{"formula": "CaCs₂Br₂I₂", "sg": "I4/mmm, tetragonal", "xc": "PBEsol", "G_VRH [GPa]": 6.27, "aggregate Young's modulus Y (VRH) [GPa]": 16.47, "single-crystal elastic constant C11 [GPa]": 34.82, "single-crystal elastic constant C12 [GPa]": 7.53, "single-crystal elastic constant C13 [GPa]": 5.71, "single-crystal elastic constant C33 [GPa]": 26.00}
{"formula": "AlGaSrSe₄", "sg": "P4/nbm, tetragonal", "xc": "PET-OMat-S (machine-learned potential)", "G_VRH [GPa]": 15.91, "aggregate Young's modulus Y (VRH) [GPa]": 39.65, "single-crystal elastic constant C11 [GPa]": 39.69, "single-crystal elastic constant C12 [GPa]": 16.77, "single-crystal elastic constant C13 [GPa]": 12.07, "single-crystal elastic constant C33 [GPa]": 80.27}
{"formula": "Ru2Pd4NiPtGe4", "sg": "I-42m", "xc": "SevenNet-l3i5 (machine-learned potential)", "G_VRH [GPa]": 24.58, "aggregate Young's modulus Y (VRH) [GPa]": 70.20, "max. Γ phonon freq. (computed cell) [cm-1]": 280.7, "ν (Hill average)": 0.428, "longitudinal wave velocity of the polycrystalline aggregate [km/s]": 4.293, "polycrystalline shear wave velocity [km/s]": 1.526}
{"formula": "K2BeO2", "sg": "I4/mmm", "xc": "MACE-MPA-0 (machine-learned potential)", "G_VRH [GPa]": 11.61, "aggregate Young's modulus Y (VRH) [GPa]": 31.01, "single-crystal elastic constant C11 [GPa]": 50.06, "single-crystal elastic constant C12 [GPa]": 20.32, "single-crystal elastic constant C13 [GPa]": 18.29, "single-crystal elastic constant C33 [GPa]": 71.03}
{"formula": "Hg₂BeTeSe₂", "sg": "Cmc2₁, orthorhombic", "xc": "MACE-MPA-0+D3(BJ) (machine-learned potential)", "G_VRH [GPa]": 18.11, "aggregate Young's modulus Y (VRH) [GPa]": 49.02, "max. Γ phonon freq. (computed cell) [cm-1]": 487.6, "energy relative to the composition-weighted average of BeHg₂Te₃ and BeHg₂Se₃ in their Cmc21 forms [meV/atom]": 14.00, "ν (Hill average)": 0.353, "longitudinal wave velocity of the polycrystalline aggregate [km/s]": 3.296}
{"formula": "Zn₇S₂Se₂Te₃", "sg": "R3m, rhombohedral", "xc": "PET-OMat-S (machine-learned potential)", "G_VRH [GPa]": 24.90, "aggregate Young's modulus Y (VRH) [GPa]": 64.22, "single-crystal elastic constant C11 [GPa]": 88.90, "single-crystal elastic constant C12 [GPa]": 32.96, "single-crystal elastic constant C13 [GPa]": 28.77, "single-crystal elastic constant C33 [GPa]": 99.36}
{"formula": "ScLuO₂", "sg": "R3̄m, rhombohedral", "xc": "PBEsol", "G_VRH [GPa]": 59.11, "aggregate Young's modulus Y (VRH) [GPa]": 154.2, "single-crystal elastic constant C11 [GPa]": 195.3, "single-crystal elastic constant C12 [GPa]": 70.89, "single-crystal elastic constant C13 [GPa]": 97.67, "single-crystal elastic constant C33 [GPa]": 294.1}
{"formula": "antifluorite magnesium germanide", "sg": "Fm3̄m, cubic", "xc": "r2SCAN", "G_VRH [GPa]": 50.08, "aggregate Young's modulus Y (VRH) [GPa]": 116.0, "single-crystal elastic constant C11 [GPa]": 125.5, "single-crystal elastic constant C12 [GPa]": 22.17, "single-crystal elastic constant C44 [GPa]": 49.07, "ν (Hill average)": 0.158, "experimental value": "shear modulus = 46.9 GPa (single crystal, isotropic average of measured single-crystal elastic constants), C11 = 118 GPa (single crystal, 298 K, adiabatic), C12 = 23 GPa, C44 = 47 GPa (single crystal, 298 K, adiabatic)"}
{"formula": "lithium aluminum selenide (LiAlSe₂)", "sg": "P3̄m1, trigonal", "xc": "PET-OMAD-S (machine-learned potential)", "G_VRH [GPa]": 32.65, "aggregate Young's modulus Y (VRH) [GPa]": 81.70, "single-crystal elastic constant C11 [GPa]": 119.0, "single-crystal elastic constant C12 [GPa]": 42.42, "single-crystal elastic constant C13 [GPa]": 19.40, "single-crystal elastic constant C33 [GPa]": 98.35}
{"formula": "Sc3Co6In2Ga", "sg": "C2/m", "xc": "PET-OMat-S (machine-learned potential)", "G_VRH [GPa]": 60.46, "aggregate Young's modulus Y (VRH) [GPa]": 157.5, "ν (Hill average)": 0.302, "longitudinal wave velocity of the polycrystalline aggregate [km/s]": 5.321, "polycrystalline shear wave velocity [km/s]": 2.833, "Θ_D (elastic) [K]": 386.7}
{"formula": "TaW₃", "sg": "Ama2, orthorhombic", "xc": "EAM (force field)", "G_VRH [GPa]": 110.1, "aggregate Young's modulus Y (VRH) [GPa]": 286.7, "ν (Hill average)": 0.302, "longitudinal wave velocity of the polycrystalline aggregate [km/s]": 4.663, "polycrystalline shear wave velocity [km/s]": 2.486, "Θ_D (elastic) [K]": 321.2}
{"formula": "Na₂K₃RbSb₂", "sg": "P3m1, trigonal", "xc": "MACE-MPA-0 (machine-learned potential)", "G_VRH [GPa]": 8.33, "aggregate Young's modulus Y (VRH) [GPa]": 20.67, "single-crystal elastic constant C11 [GPa]": 30.24, "single-crystal elastic constant C12 [GPa]": 11.13, "single-crystal elastic constant C13 [GPa]": 6.21, "single-crystal elastic constant C33 [GPa]": 17.65}
{"formula": "SnGeSiO₆", "sg": "P312, trigonal", "xc": "SevenNet-l3i5 (machine-learned potential)", "G_VRH [GPa]": 120.9, "aggregate Young's modulus Y (VRH) [GPa]": 299.3, "single-crystal elastic constant C11 [GPa]": 373.8, "single-crystal elastic constant C12 [GPa]": 121.1, "single-crystal elastic constant C13 [GPa]": 105.0, "single-crystal elastic constant C33 [GPa]": 308.2}
{"formula": "Zn₂AuCa", "sg": "R3m, rhombohedral", "xc": "PET-MAD-S 1.6 (machine-learned potential)", "G_VRH [GPa]": 22.84, "aggregate Young's modulus Y (VRH) [GPa]": 59.65, "single-crystal elastic constant C11 [GPa]": 113.1, "single-crystal elastic constant C12 [GPa]": 47.09, "single-crystal elastic constant C13 [GPa]": 30.09, "single-crystal elastic constant C33 [GPa]": 56.28}
{"formula": "Cu₄NiRu", "sg": "P4/mmm, tetragonal", "xc": "SevenNet-l3i5 (machine-learned potential)", "G_VRH [GPa]": 49.20, "aggregate Young's modulus Y (VRH) [GPa]": 135.8, "single-crystal elastic constant C11 [GPa]": 257.5, "single-crystal elastic constant C12 [GPa]": 138.9, "single-crystal elastic constant C13 [GPa]": 173.9, "single-crystal elastic constant C33 [GPa]": 209.6}
{"formula": "GaInK₂H₄", "sg": "Amm2, orthorhombic", "xc": "PBEsol0", "G_VRH [GPa]": 11.47, "aggregate Young's modulus Y (VRH) [GPa]": 28.66, "max. Γ phonon freq. (computed cell) [cm-1]": 1634, "energy relative to the composition-weighted average of KGaH₂ and KInH₂ in their Cmcm forms [meV/atom]": 4.614, "ν (Hill average)": 0.250, "longitudinal wave velocity of the polycrystalline aggregate [km/s]": 3.466}